Computed values

- Ge4SSe2Te (P4/mmm): PET-MAD-S 1.6 (machine-learned potential) (remark: without LO-TO splitting) highest optical phonon frequency at Γ 187 cm^-1
- CdHgZn₂S₄ (cadmium mercury zinc sulfide) (Aem2, no. 39): DFT (PBEsol) calculated band-gap energy 0.96 eV
- Sn₃Pb₃S₄Se₂ (P3m1, no. 156), -3% uniaxial deformation along [11-20], cell otherwise fixed: CAM-B3LYP (remark: doubtful: it relaxed to a cell whose proportions differ from the given one's by over 8%) calculated band-gap energy 2.76 eV
- Pb₂STe (Amm2, no. 38): B3LYP calculated band-gap energy 1.07 eV
- Ti₂IrAl₅ intermetallic (C2/m, no. 12): r2SCAN meta-GGA ΔEf -0.45 eV atom⁻¹
- NaSr₃Ta₂O₉ (sodium strontium tantalum oxide) (P-3m1, no. 164): DFT-LDA calculated band-gap energy 0.00 eV
- C₁₃H₁₁Br₂N₂Sb (Cm, no. 8): r2SCAN meta-GGA mean atomic volume 13.1 Å3/atom [experiment: volume 12.23 Å³/atom (120 K, diffraction)]
- spinel Ga₂ZnO₄ (Fd-3m, no. 227), uniaxial [001] strain of +0.8%: HSE06 hybrid DFT mean atomic volume 10.4 Å3/atom
- CuNpAsO (P4/nmm, no. 129): DFT (PBEsol) mass per unit volume 10.91 g/cm^3, mean nearest-neighbour distance 2.353 Å, unit cell dimension a 3.804 Å, unit-cell edge length c 8.232 Å, mean As-site bond distance (CN = 4) 2.427 Å
- GaSb (gallium antimonide) (Cmcm, no. 63): DFT-LDA (remark: doubtful: it includes the strain energy of another functional's geometry) energy relative to wurtzite 122.3 meV per atom
- HgPb₂O₂Cl₂ (C2/m, no. 12): rev-vdW-DF2 calculated band-gap energy 2.21 eV
- Fe₂Co₂Cu₅Au₃ intermetallic (Cm, no. 8), biaxial ε∥ = -0.5%, (001) plane: DFT (PBEsol) unit cell dimension a 7.015 Å, unit-cell parameter b 7.719 Å, unit-cell edge length c 5.908 Å, mass per unit volume 12.37 g/cm^3, mean nearest-neighbour distance 2.475 Å, minimum distance from Co to its nearest neighbors 2.336 Å
- NaCd₂GaO₄ (sodium cadmium gallium oxide) (I-42m, no. 121): r2SCAN meta-GGA mean atomic volume 14.7 Å3/atom
- Fe₂Co₅Ni intermetallic (I4/mmm, no. 139), uniaxial [001] strain of -1%: DFT (PBEsol) average lateral strain 0.400 %
- Cs₂NaFeI₆ (cesium sodium iron iodide) (P-3m1, no. 164): HSE06 hybrid DFT max. atomic spin moment ms 3.907 μ_B
- CoGe (cobalt germanide) (F-43m, no. 216): r²SCAN+rVV10 ΔEf 0.69 eV atom⁻¹
- Hf3Zr2TaN6 (P3m1): r2SCAN meta-GGA unit cell dimension a 3.123 Å, unit-cell edge length c 16.42 Å, mass per unit volume 11.77 g/cm^3, mean nearest-neighbour distance 2.242 Å
- La₂NAs (P4/mmm, no. 123): HSE06 hybrid DFT ΔEf -1.23 eV atom⁻¹
- AuCuO (gold copper oxide) (Cmcm, no. 63): r2SCAN meta-GGA mass per unit volume 9.950 g/cm^3, mean nearest-neighbour distance 1.946 Å, unit cell dimension a 3.729 Å, unit-cell parameter b 7.386 Å, unit-cell edge length c 6.701 Å, mean O-site bond distance (CN = 5) 2.264 Å
- Hf₅C₄O (Immm, no. 71): DFT (PBEsol) Debye characteristic temperature from elastic data 534.0 K
- Re3S3SeTe2 (Cm): TM magnetization M 0.11 μ_B/atom
- PuGa intermetallic (P4/mmm, no. 123): DFT (PBEsol) (remark: not the ground state) mean atomic volume 19.8 Å3/atom
- Ta₂Y₃N₅O₂ (I4/mmm, no. 139), under 15 GPa pressure: mBJ electron effective mass m* 0.24 m₀
- SnIn₂STe₂ (P3m1, no. 156): DFT (PBEsol) mean atomic volume 27.3 Å3/atom